Calculated properties

Task: estimate the MS2 result for SnMoSe4 (I-4).
Answer: average volume per atom 31.2 Å³/atom

Q: What does PET-OMAD-S (machine-learned potential) give for MgLi2In (Fm-3m)?
A: The average volume per atom is 18.3 Å³/atom.

Q: What does PBE+D4 give for 2H-SiC (P63mc) (+0.8% biaxial strain in the (11-20) plane)?
A: The average volume per atom is 10.4 Å³/atom.
As measured, unstrained SiC (P63mc) has a volume of 10.34 Å³/atom (diffraction).

Q: What does PET-OMAD-S (machine-learned potential) give for diamond (C) (under biaxial strain of -0.8% in the (001) plane)?
A: The average volume per atom is 5.5 Å³/atom.
In the lab, unstrained C (Fd-3m) shows a volume of 5.67 Å³/atom (diffraction).

Task: estimate the r2SCAN result for TiWN (R3m, rhombohedral).
Answer: average volume per atom 12.1 Å³/atom

Task: estimate the LDA result for B2 RhAl (Pm-3m) (at 6 GPa).
Answer: average volume per atom 12.5 Å³/atom

Task: estimate the LAK result for MgS$_2$ (Pa$\bar{3}$, cubic).
Answer: average volume per atom 19.2 Å³/atom

Q: What does r2SCAN give for AlB2-type ScB2 (P6/mmm)?
A: The average volume per atom is 10.1 Å³/atom.
When ScB2 (P6/mmm) is measured, the volume is 10.08 Å³/atom (diffraction).

Q: What does PBE give for AlCu$_2$Ni (F$\bar{4}$3m, cubic)?
A: The average volume per atom is 12.1 Å³/atom.

Q: What does TPSS give for ordered Ga$_{0.5}$In$_{0.5}$N (R$\bar{3}$m, rhombohedral)?
A: The average volume per atom is 11.2 Å³/atom.

Q: What does PBEsol give for Zr3TiO8 (C222)?
A: The average volume per atom is 13.5 Å³/atom.

Task: estimate the PET-OMat-S (machine-learned potential) result for Hf$_3$SiN$_4$ (Pm$\bar{3}$m, cubic).
Answer: average volume per atom 11.5 Å³/atom

Q: What does PET-OMAD-S (machine-learned potential) give for Ti$_2$ZrC$_3$ (Immm, orthorhombic)?
A: The average volume per atom is 10.9 Å³/atom.

Task: estimate the PET-MAD-S 1.6 (machine-learned potential) result for B1 MgO.
Answer: average volume per atom 9.3 Å³/atom
In experiments on it, the volume is 9.34 Å³/atom (300 K, diffraction).

Task: estimate the PBEsol result for rock-salt ScP.
Answer: average volume per atom 18.1 Å³/atom
As measured, it has a volume of 18.74 Å³/atom (diffraction).

Task: estimate the PBE result for hexagonal diamond Si (under biaxial strain of -1.5% in the (10$\bar{1}$0) plane).
Answer: average volume per atom 20.0 Å³/atom
Measurements on unstrained Si (Fd-3m) find a volume of 20.02 Å³/atom (298 K, diffraction).

Task: estimate the MACE-MPA-0 (machine-learned potential) result for ZrTaCN (P4/mmm).
Answer: average volume per atom 11.8 Å³/atom

Task: estimate the PET-OMAD-S (machine-learned potential) result for omega-phase Ti.
Answer: average volume per atom 16.5 Å³/atom
When Ti (P63/mmc) is measured, the volume is 17.66 Å³/atom (diffraction).

Q: What does PBEsol give for InCdMg$_6$ (P$\bar{6}$m2, hexagonal)?
A: The average volume per atom is 21.6 Å³/atom.

Q: What does PET-OMAD-S (machine-learned potential) give for Si2As2O (Cmc21)?
A: The average volume per atom is 19.6 Å³/atom.

Q: What does CHGNet 0.3.0 (machine-learned potential) give for NiSi2 (Fm-3m) (at 10 GPa)?
A: The average volume per atom is 12.4 Å³/atom.
In the lab, NiSi2 (Fm-3m) at ambient pressure shows a volume of 13.17 Å³/atom (diffraction).

Task: estimate the PBE result for rutile GeO$_2$ (P4$_2$/mnm, tetragonal) (under biaxial strain of -1.5% in the (001) plane).
Answer: average volume per atom 9.5 Å³/atom
When unstrained GeO2 (P42/mnm) is measured, the volume is 9.22 Å³/atom (diffraction).

Task: estimate the r2SCAN result for ordered Sn$_{0.5}$Si$_{0.5}$O$_2$ (I$\bar{4}$, tetragonal).
Answer: average volume per atom 17.9 Å³/atom

Q: What does PET-MAD-S 1.6 (machine-learned potential) give for hexagonal TaB$_2$ (uniaxial [11$\bar{2}$0] strain of -1.2%)?
A: The average volume per atom is 9.1 Å³/atom.
Measurements on unstrained TaB2 (P6/mmm) find a volume of 8.98 Å³/atom (diffraction).